According to PET-MAD-S 1.6 (machine-learned potential), rhombohedral CdZn4S4Se in R3m has an elastic constant C44 of 22.15 GPa, a Poisson's ratio (Hill average) of 0.322, a longitudinal speed of sound in a polycrystal of 4.789 km/s, a transverse speed of sound in a polycrystal of 2.455 km/s and an elastic Debye temperature of 295.7 K.

According to MEAM (force field), Co7Al in Fm-3m (+1.5% uniaxial strain along [001], other dimensions held) has an energy relative to the unstrained cell of 2.104 meV/atom and a uniaxial stress, positive in tension of 3.725 GPa.

According to r2SCAN, monoclinic Sn3SiGe3C3 in Cm has a volume of 18 Å³ per atom.

At the BEEF-vdW level, tetragonal NbRh in P4/mmm ((100) plane strained biaxially by -0.8%) (remark: without LO-TO splitting) shows a highest zone-center phonon frequency of 219 cm⁻¹.

At the HSE06 level, TlLiMg3O4 in Cm shows a calculated smallest direct gap of 3.915 eV.

At the r2SCAN level, rhombohedral B5P3AsSb in R3m (under +3.6% shear between [1-100] and [0001]) shows a lowest optical phonon at the zone centre (negative if imaginary) of 92.49 cm⁻¹.

According to PBEsol, Ca2AgSb in Fm-3m has a shear modulus (Hill average) of 27.86 GPa, a Young's modulus (Hill average) of 69.52 GPa, an elastic constant C11 of 81.79 GPa, an elastic constant C12 of 28.03 GPa, an elastic constant C44 of 28.53 GPa and a Poisson's ratio (Hill average) of 0.248.

At the r2SCAN level, orthorhombic Al3B2As5 in Imm2 (same cell size and shape as Ga3B2As5) shows a calculated smallest direct gap of 1.107 eV.

At the MN15-L level, orthorhombic CaBaTi2O6 in Amm2 (remark: doubtful) shows a mean electron effective mass of 0.79 electron masses.

According to HISS+SOC, TaNb2C2 in Immm (on the lattice of ZrNb2C2) has a calculated band gap of 0.0 eV.

According to r2SCAN+D3(BJ), orthorhombic HfTiCN in Pmn21 has a formation energy of -1.2 eV per atom.

At the PBEsol level, ScPt2Ag in P4/mmm (on the lattice of ScPt2Zn) shows a calculated band gap of 0.0 eV.

Experiment gives LiHS (Ama2) a volume of 15.90 Å³/atom (diffraction). According to r2SCAN, orthorhombic lithium hydrogen sulfide in Ama2 has a volume of 16 Å³ per atom.

According to MACE-MPA-0 (machine-learned potential), trigonal In2SiGeO6 in P31m has a bulk modulus of 95 GPa.

At the r2SCAN level, tetragonal LaRh2Si2P in I4/mmm shows a formation energy of -1.0 eV per atom.

At the PBEsol level, tetragonal Hf2MoPd in P4/mmm shows a volume of 18 Å³ per atom.